DFT results

La2ScMo (Pmm2) | MACE-MPA-0 (machine-learned potential) (remark: doubtful: it relaxed to a cell whose proportions differ from the given one's by over 8%; without LO-TO splitting) | highest optical phonon frequency at Γ 139 1/cm
InAlN₂ (Pmc2₁), biaxially strained by +2.4% in the (001) plane | DFT-r2SCAN (remark: without LO-TO splitting) | highest optical phonon frequency at Γ 709 1/cm
AgPdAl₂ (Fm-3m) | PET-OMAD-S (machine-learned potential) (remark: without LO-TO splitting) | highest optical phonon frequency at Γ 249 1/cm
Sr3MgSi8 (R32) | SevenNet-0 (machine-learned potential) (remark: doubtful: it relaxed to a cell whose proportions differ from the given one's by over 8%; without LO-TO splitting) | highest optical phonon frequency at Γ 374 1/cm
rock salt VC (Fm-3m) | DFT-PBE (remark: without LO-TO splitting) | highest optical phonon frequency at Γ 540 1/cm
2H-Ge, under biaxial strain of -2.4% in the (10-10) plane, other dimensions fixed | optB86b-vdW (remark: doubtful: the k-mesh, or the interpolation on it, may be too coarse; without LO-TO splitting) | highest optical phonon frequency at Γ 293 1/cm [measured: unstrained Ge (4-layer polytype, P63/mmc): highest zone-centre phonon = 299 cm⁻¹ (powder, Raman)]
Pb2SnTiO6 (R3m), -2% biaxial strain in the (0001) plane | DFT-PBE (remark: without LO-TO splitting) | highest optical phonon frequency at Γ 772 1/cm
WC-type WN | MACE-MPA-0 (machine-learned potential) (remark: without LO-TO splitting) | highest optical phonon frequency at Γ 578 1/cm
Na3OCl (Pm-3m) | DFT (LDA) (remark: without LO-TO splitting) | highest optical phonon frequency at Γ 446 1/cm
SnO, sheet | PET-OMat-S (machine-learned potential) (remark: without LO-TO splitting) | highest optical phonon frequency at Γ 468 1/cm
SrCaZn4Bi4 (P2/m) | SevenNet-l3i5 (machine-learned potential) (remark: without LO-TO splitting) | highest optical phonon frequency at Γ 123 1/cm
ThAl₂ (P6/mmm) | DFT-r2SCAN (remark: without LO-TO splitting) | highest optical phonon frequency at Γ 397 1/cm
CdZnS₂ (P3m1) | PET-OMAD-S+D3(BJ) (machine-learned potential) (remark: without LO-TO splitting) | highest optical phonon frequency at Γ 337 1/cm
Sc₂InAlN₄ (Pmmm) | DFT-PBEsol (remark: without LO-TO splitting) | highest optical phonon frequency at Γ 651 1/cm
PbSnZr2O6 (P4/mmm) | MACE-MPA-0 (machine-learned potential) (remark: without LO-TO splitting) | highest optical phonon frequency at Γ 736 1/cm
NaMgAs (P4/nmm) | DFT-r2SCAN (remark: without LO-TO splitting) | highest optical phonon frequency at Γ 316 1/cm
Al₄SbAs₃ (P-43m) | PET-MAD-S 1.6+D3(BJ) (machine-learned potential) (remark: without LO-TO splitting) | highest optical phonon frequency at Γ 386 1/cm
cubic LaTiO₃ (Pm-3m), external pressure of 4 GPa | DFT-PBEsol (remark: without LO-TO splitting) | highest optical phonon frequency at Γ 666 1/cm [measured: LaTiO3 (Pnma) at ambient pressure: highest zone-centre phonon = 655 cm⁻¹ (300 K, polarized micro-Raman)]
ZrSiC₂ (P6₃mc) | DFT-PBE (remark: without LO-TO splitting) | highest optical phonon frequency at Γ 782 1/cm
rutile TiO₂, biaxially strained by -1.5% in the (100) plane | PET-MAD-S 1.6 (machine-learned potential) (remark: without LO-TO splitting) | highest optical phonon frequency at Γ 792 1/cm [measured: unstrained TiO2 (rutile, P42/mnm): highest zone-centre phonon = 826 cm⁻¹ (B2g, highest Raman-active mode)]
BiSbSe₄ (Cmmm) | MACE-MPA-0 (machine-learned potential) (remark: without LO-TO splitting) | highest optical phonon frequency at Γ 165 1/cm
Pt₄Au₃ (R3m) | PET-OMat-S (machine-learned potential) (remark: without LO-TO splitting) | highest optical phonon frequency at Γ 172 1/cm
GeS, freestanding sheet, -1.2% in-plane uniaxial strain perpendicular to the shortest lattice vector | PET-OMAD-S (machine-learned potential) (remark: without LO-TO splitting) | highest optical phonon frequency at Γ 332 1/cm
λ-LaBO₃, external pressure of 6 GPa | DFT-PBEsol (remark: without LO-TO splitting) | highest optical phonon frequency at Γ 1384 1/cm